{"compound": "In3GaP3Sb", "space_group": "Pm", "method": "PET-MAD-S 1.6 (machine-learned potential)", "V/N [Å³ per atom]": 26.4}
{"compound": "MoSe2", "system": "two-dimensional (2D) nanosheet, lattice fixed to that of MoS2", "method": "PET-MAD-S 1.6 (machine-learned potential)", "remark": "without LO-TO splitting", "maximum zone-center phonon frequency (no LO-TO splitting) [cm^-1]": 365}
{"compound": "V4Zn5", "space_group": "I4/mmm", "system": "-1.6% biaxial strain in the (001) plane", "method": "AM05", "N(E) within ~0.2 eV of EF [states/eV per atom]": 0.714}
{"compound": "PdCd2Zn", "space_group": "Pmm2", "method": "GGA-PBEsol", "N(E) within ~0.2 eV of EF [states/eV per atom]": 0.308, "Fermi-surface average of vF [10⁵ m/s]": 9.563}
{"compound": "TaTe4", "space_group": "P4/mcc", "system": "-2.4% biaxial strain in the (001) plane", "method": "GGA-PBEsol", "remark": "without LO-TO splitting", "maximum zone-center phonon frequency (no LO-TO splitting) [cm^-1]": 186}
{"compound": "Si3CGe2", "space_group": "P3m1", "system": "at 4 GPa", "method": "GGA-PBEsol", "relative volume variation [%]": -3.926}
{"compound": "ordered Sn0.3Ge0.6Si0.1", "space_group": "R3m", "method": "TPSS", "remark": "doubtful: it includes the strain energy of another functional's geometry", "heat of formation [eV atom⁻¹]": 0.07}
{"compound": "Pt", "method": "GGA-PBE", "V/N [Å³ per atom]": 15.6, "lab value": "volume = 15.09 Å³/atom (diffraction)"}
{"compound": "ScGaAl2O6", "space_group": "R3", "system": "+1.5% biaxial strain in the (0001) plane", "method": "CHGNet 0.3.0 (machine-learned potential)", "lowest optical phonon frequency at Γ (imaginary shown as negative) [cm^-1]": 156.2}
{"compound": "CoNi3O4", "space_group": "Cmmm", "system": "under uniaxial strain of +3% in the [001] direction", "method": "r²SCAN+rVV10", "maximum spin magnetic moment on a single atom [μB]": 2.571}
{"compound": "Pb3Cd2S4Se", "space_group": "R3m", "method": "GGA-PBE", "electron effective mass [m_0]": 0.19}
{"compound": "Ba2Zr6BCl17", "space_group": "I4/m", "system": "biaxially strained by +2.4% in the (110) plane, cell otherwise fixed", "method": "GGA-PBEsol", "electron effective mass [m_0]": 1.62}
{"compound": "WMoN2", "space_group": "P63/mmc", "method": "r²SCAN", "N(E) within ~0.4 eV of EF [states/eV per atom]": 0.349}
{"compound": "In2GaSb2As", "space_group": "Imm2", "method": "r²SCAN", "remark": "doubtful", "G_VRH [GPa]": 27.16, "Hill Young's modulus EH [GPa]": 68.96, "Hill-averaged Poisson ratio": 0.270, "Vickers hardness (empirical model) [GPa]": 4.101, "speed of sound (longitudinal, polycrystalline) [km/s]": 3.933, "speed of sound (shear waves, polycrystal) [km/s]": 2.209}
{"compound": "Sm3Cr4Ge2Si2", "space_group": "Immm", "method": "GGA-PBE", "a-axis length [Å]": 4.336, "unit-cell edge length b [Å]": 6.768, "cell length c [Å]": 14.15}
{"compound": "spinel CuCr2Se4", "method": "GGA-PBEsol", "V/N [Å³ per atom]": 19.1, "lab value": "volume = 19.72 Å³/atom (293 K, diffraction)"}
{"compound": "La2YSc3O9", "space_group": "P-3m1", "method": "vdW-DF-C09", "remark": "doubtful: it includes the strain energy of another functional's geometry", "heat of formation [eV atom⁻¹]": -3.59}
{"compound": "KScHf2O6", "space_group": "Pmm2", "method": "WC", "theoretical lowest direct band-gap energy E_dir [eV]": 3.854}
{"compound": "K4AgAuP2", "space_group": "Cm", "method": "PET-MAD-S 1.6 (machine-learned potential)", "G_VRH [GPa]": 11.32, "Hill Young's modulus EH [GPa]": 29.53, "highest Γ-point phonon frequency of the simulation cell [cm^-1]": 306.2, "total energy with respect to the C2/m configuration with 100% unlike-atom pairs [meV per atom]": 1.545}
{"compound": "TiMo2ReS8", "space_group": "P3m1", "system": "+3% biaxial strain in the (0001) plane, other dimensions held", "method": "WC", "net magnetic moment μ [μ_B/atom]": 0.00}
{"compound": "TiMoC", "space_group": "P31m", "method": "GGA-PBEsol", "theoretical band-gap energy [eV]": 0.00}
{"compound": "WMo3N2", "space_group": "Imm2", "method": "GGA-PBE", "N(E) within ~0.2 eV of EF [states/eV per atom]": 0.546}
{"compound": "ordered TaSi0.5Ge0.5", "space_group": "Pmmm", "method": "GGA-PBE", "heat of formation [eV atom⁻¹]": -0.13}
{"compound": "cubic perovskite PbTiO3", "system": "lattice fixed to that of BaTiO3", "method": "GW (G0W0 from PBE)", "theoretical lowest direct band-gap energy E_dir [eV]": 2.815}